Simulation summary

Within DFT (LDA), ZrHfS$_3$Te (P3m1) (+0.5% (0001) biaxial strain) is found to have an atomic volume of 23 Å³ per atom.
Ag$_2$CuSiTe$_4$ (I$\bar{4}$2m) (uniaxially strained by +2% along [001]) was studied in hybrid DFT (HSE06), where its atomic volume equals 29 Å³ per atom.
MgCdZr$_2$Zn$_2$ intermetallic (Imma) was studied in SOGGA11, where its atomic volume equals 21 Å³ per atom.
MgIrGa intermetallic (I4mm) was studied in hybrid DFT (HSE06), where its atomic volume equals 15 Å³ per atom.
Rh$_2$InSn$_3$ intermetallic (Fmm2) was studied in DFT-PBEsol, where its atomic volume equals 19 Å³ per atom.
Hg2SeTe (R3m) (+4.5% biaxial strain in the (11-20) plane) was studied in DFT (r2SCAN), where its atomic volume equals 34 Å³ per atom.
the strontium magnesium gold silicide SrMgAu$_2$Si$_2$ (P$\bar{3}$m1) was studied in DFT-PBEsol, where its atomic volume equals 20 Å³ per atom.
Within PET-MAD-S 1.6 (machine-learned potential), cubic spinel CdIn$_2$O$_4$ is found to have an atomic volume of 14 Å³ per atom. In experiments on it, the volume is 13.75 Å³/atom (diffraction).
Within PET-MAD-S 1.6+D3(BJ) (machine-learned potential), the magnesium zinc oxide Mg$_5$ZnO$_6$ (P$\bar{3}$m1) is found to have an atomic volume of 9 Å³ per atom.
Within hybrid DFT (HSE06), Nb2Cr3Mo (R-3m) (+0.5% biaxial strain in the (0001) plane) is found to have an atomic volume of 14 Å³ per atom.
CuAu-ordered GaAlN2 (P-4m2) (at 2.5 GPa) was studied in DFT-PBEsol, where its atomic volume equals 11 Å³ per atom.
In4AlSb2P3 (Cm) was studied in DFT-PBEsol, where its atomic volume equals 28 Å³ per atom.
cubic RbMgCl$_3$ (+0.5% (110) biaxial strain) was studied in r2SCAN+D4, where its atomic volume equals 25 Å³ per atom. Experimentally, unstrained RbMgCl3 (P63/mmc) has a volume of 25.54 Å³/atom (diffraction).
Within DFT-PBEsol, PdPt$_2$Sn$_4$ intermetallic (Cm) is found to have an atomic volume of 20 Å³ per atom.
the sodium zinc gallium oxide NaZn$_2$GaO$_4$ (I$\bar{4}$2m) (+2% (110) biaxial strain) was studied in DFT (LDA), where its atomic volume equals 12 Å³ per atom.
Within PET-MAD-S 1.6 (machine-learned potential), Rh$_6$AsP$_3$ (Fmm2) is found to have an atomic volume of 14 Å³ per atom.